Simulation summary

Q: What does PBEsol, harmonic give for tetragonal Fe4NiAl8 [I4/mmm, #139]?
A: The lowest non-acoustic phonon frequency at Γ using the PBEsol functional (negative values denote imaginary modes) is 94 cm⁻¹, the PBEsol wavenumber of the highest mode at q = 0 with no LO-TO correction is 463 cm⁻¹, the PBEsol-calculated frequency of the lowest-lying cell-doubling phonon (negative for an unstable mode) is 47 cm⁻¹, the GGA-PBEsol frequency of the leading phonon instability (negative, 0 if absent) is 0 cm⁻¹, the ω_max (PBEsol phonons) is 463 cm⁻¹ and the centroid of the PBEsol phonon density of states is 281 cm⁻¹.

Q: What does DFT-PBE give for monoclinic InAlO3 [C2/m, #12]?
A: The ΔE_f is -2.24 eV per atom.

Task: estimate the DFT-HSE06 result for rhombohedral RbLiLu2S4 [R-3m, #166].
Answer: computed minimum direct energy gap 4.05 eV

Task: estimate the DFT-r2SCAN result for hexagonal RbBaGdH6 [P-62m, #189].
Answer: net magnetization 0.00 μB per atom

Q: What does DFT-r2SCAN give for hexagonal Cr2BeB6 [P6/mmm, #191] (spin-unpolarized)?
A: The computed E_g is 0.00 eV.

Q: What does DFT-r2SCAN give for orthorhombic Mn2OCl2 [F222, #22]?
A: The computed E_g is 2.05 eV.

Q: What does r2SCAN+rVV10 give for ScTi3N5 [Cm]?
A: The volume is 10.8 Å³/atom.

Q: What does r2SCAN+U give for triclinic Sr4MnO5 [P-1, #2]?
A: The density ρ is 5.04 g/cm3 and the decomposition energy ΔE_d (compound minus competing phases) is 71 meV per atom.

Q: What does r2SCAN+U give for monoclinic Cs2FeScO4 [C2, #5]?
A: The ΔE_f is -2.38 eV per atom.

Q: What does DFT-PBE give for RbLaS2 [R-3m]?
A: The volume is 31.1 Å³/atom.
As measured, it has a volume of 30.54 Å³/atom (293 K, diffraction).

Task: estimate the DFT-r2SCAN result for rhombohedral La3Cu2S2 [R-3m, #166].
Answer: ΔE_f -1.44 eV per atom

Task: estimate the DFT-r2SCAN result for EuBeSi2N4 [P-62c].
Answer: ΔE_f -1.43 eV per atom